{"formula": "Ca2 Li1 N1 S1", "sg": "P4/mmm, tetragonal", "xc": "CAM-B3LYP", "theoretical smallest direct gap [eV]": 5.049, "median energy of the optical transitions [eV]": 10.03}
{"formula": "Ge1 Nb1 Ti1", "sg": "I4/mmm, tetragonal", "xc": "PBEsol", "energy of formation [eV/atom]": -0.58}
{"formula": "Mn2CoIn", "sg": "F-43m", "xc": "mBEEF", "remark": "not the ground state", "density of states within about 0.2 eV of the Fermi level [states/eV per atom]": 0.926, "mean Fermi velocity [10⁵ m/s]": 2.740, "spin polarisation near the Fermi level [%]": -56.80, "largest spin moment on one atom [μB]": 3.767}
{"formula": "Sr4B2O6BrCl", "sg": "P3m1", "xc": "PBEsol", "energy of formation [eV/atom]": -2.84}
{"formula": "Cu1 Ni1 Ti1", "sg": "I4mm, tetragonal", "xc": "WC", "density of states within about 0.2 eV of the Fermi level [states/eV per atom]": 0.476, "mean Fermi velocity [10⁵ m/s]": 3.520}
{"formula": "ZrAuInSn", "sg": "Pmmm", "xc": "r2SCAN", "phonon-limited resistivity at 300 K [μΩ cm]": 24.7}
{"formula": "Ca1 Co1 Ga1 La1", "sg": "F-43m, cubic", "xc": "HSE06", "remark": "not the ground state", "density of states within about 0.2 eV of the Fermi level [states/eV per atom]": 0.447, "spin polarisation near the Fermi level [%]": 25.81, "shear modulus (Hill average) [GPa]": 29.48, "Young's modulus (Hill average) [GPa]": 73.19, "elastic constant C11 [GPa]": 74.93, "elastic constant C12 [GPa]": 33.29}
{"formula": "Al2 Ga2 N5 Y1", "sg": "R3m, rhombohedral", "xc": "r2SCAN", "remark": "without LO-TO splitting", "top optical phonon [cm-1]": 795}
{"formula": "Au2Al2SeS3", "sg": "Cm", "xc": "PBEsol", "theoretical smallest direct gap [eV]": 2.048}
{"formula": "TiNi4Al5", "sg": "P4/mmm", "xc": "r2SCAN", "energy of formation [eV/atom]": -0.64}
{"formula": "CuAlTe2", "sg": "I-42d", "case": "at 1 GPa", "lab value": "CuAlTe2 (I-42d) at ambient pressure: thermal conductivity = 5.6 W/(m K) (300 K, less the electrons' part); CuAlTe2 (chalcopyrite, I-42d) at ambient pressure: thermal conductivity = 0.032 W/(cm K)", "xc": "PET-OMAD-S (machine-learned potential)", "mean lattice thermal conductivity at 300 K [W/(m K)]": 10.10, "lattice thermal conductivity across the c axis at 300 K [W/(m K)]": 10.28, "lattice thermal conductivity along the c axis at 300 K [W/(m K)]": 9.736, "mean lattice thermal conductivity at 300 K with a single isotope of each element [W/(m K)]": 10.30}
{"formula": "ordered Ge0.6Si0.4", "sg": "R-3m, rhombohedral", "case": "+4.5% equibiaxial strain in (0001)", "xc": "r2SCAN", "lattice constant a [Å]": 4.118, "lattice constant c [Å]": 47.56, "density [g/cm³]": 3.909, "mean distance to the nearest neighbour [Å]": 2.420, "shortest distance from Ge to its first shell of neighbours [Å]": 2.404, "longest distance from Ge to its first shell of neighbours [Å]": 2.504}